{"compound": "RbKLa2Te4", "space_group": "#12", "system": "(010) slab, 7.1 Å film", "method": "vdW-DF-cx", "remark": "doubtful: it includes the strain energy of another functional's geometry", "surface energy per unit area [J m-2]": 0.6}
{"compound": "KSb2", "space_group": "#227", "system": "v_K[0] center, 24-atom cell, K-rich", "method": "r²SCAN+rVV10", "remark": "doubtful: it includes the strain energy of another functional's geometry", "formation energy E_f [eV]": 2.2}
{"compound": "VCoB2", "space_group": "#119", "system": "(100) slab, 7.4 Å film", "method": "PBEsol", "calculated bandgap energy [eV]": 0.0}
{"compound": "WMo3S8", "space_group": "P-6m2", "system": "Ga substituting for W, 1 in 4", "method": "PBE+D3(BJ)", "substitution energy E_sub [eV]": 4.7}
{"compound": "KTl2Bi", "space_group": "#225", "system": "(110) slab, 8.6 Å film", "method": "PBE", "⟨dNN⟩ [angstrom]": 3.468, "distance between the top and bottom atomic planes of the slab [angstrom]": 6.091, "shortest nearest-neighbor distance [angstrom]": 3.404}
{"compound": "Rb2Pt3S4", "space_group": "#69", "measured": "a = 6.39, b = 10.84, c = 13.3 Å (diffraction, on the paper's own axes)", "method": "PBEsol", "mass density [g cm⁻³]": 6.613, "⟨dNN⟩ [angstrom]": 2.603, "cell length a [angstrom]": 6.381, "b-axis lattice constant [angstrom]": 10.85, "cell length c [angstrom]": 12.83, "mean bond length at the Rb site for 17-fold coordination [angstrom]": 3.729}
{"compound": "In2SeS", "space_group": "#164", "method": "PBE+D3(BJ)", "direction-averaged hole mass mh (harmonic mean) [m_0]": 0.185, "G_VRH [GPa]": 15.12, "VRH-averaged elastic modulus E [GPa]": 38.53, "stiffness matrix element C11 [GPa]": 67.25, "stiffness matrix element C12 [GPa]": 22.40}
{"compound": "InGaAlP3", "space_group": "#44", "system": "(010) slab, 4.0 Å film", "method": "r²SCAN", "remark": "doubtful: it includes the strain energy of another functional's geometry", "surface energy per unit area [J m-2]": 0.7}
{"compound": "Ge2CSi7", "space_group": "#1", "system": "Al_Ge center (site 2 of 2), 1 in 8", "method": "r²SCAN", "cell length a [angstrom]": 3.680, "b-axis lattice constant [angstrom]": 5.283, "cell length c [angstrom]": 9.929, "mean distance between the dopant and its 4 nearest neighbours [angstrom]": 2.399, "relative change in volume per atom [%]": 0.281}
{"compound": "CsCl-type CoSi", "system": "Ru_Co center, 1 in 16", "method": "rSCAN", "remark": "doubtful: it includes the strain energy of another functional's geometry", "substitution energy E_sub [eV]": -0.3}
{"compound": "LiCuZr4S8", "space_group": "#119", "system": "v_S[0] center (next to 1 Cu and 3 Zr), 28-atom cell", "method": "PBE", "remark": "doubtful: the average over energy may be far from the value at the Fermi level itself, and can even change the other way", "average DOS within approximately ±0.4 eV of the Fermi level [states/eV per atom]": 0.447}
{"compound": "bcc Fe", "space_group": "Im-3m", "system": "(110) surface, 9.9 Å film", "measured": "Fe (Im-3m): mean surface energy 1.95 J/m² (in ultra high vacuum or helium)", "method": "PBEsol", "surface energy per unit area [J m-2]": 2.9}
{"compound": "In2PAs", "space_group": "#115", "system": "P_In[0] center, 32-atom cell, from the pure elements", "method": "RPBE", "remark": "doubtful: it includes the strain energy of another functional's geometry", "formation energy E_f [eV]": 2.0}
{"compound": "CdZnS2", "space_group": "#160", "method": "GLLB-SC", "calculated smallest direct gap [eV]": 2.657}
{"compound": "Sn2PbSi", "space_group": "P21/m", "system": "(010) surface, 6.7 Å film", "method": "r²SCAN", "⟨dNN⟩ [angstrom]": 2.701, "distance between the top and bottom atomic planes of the slab [angstrom]": 5.071, "shortest nearest-neighbor distance [angstrom]": 2.636}
{"compound": "NiCu2", "space_group": "#71", "system": "v_Ni[0] center, 27-atom cell", "method": "r²SCAN", "average nearest-neighbor outward relaxation at the defect site [angstrom]": -0.014, "maximum host-atom displacement Δr_max [angstrom]": 0.024}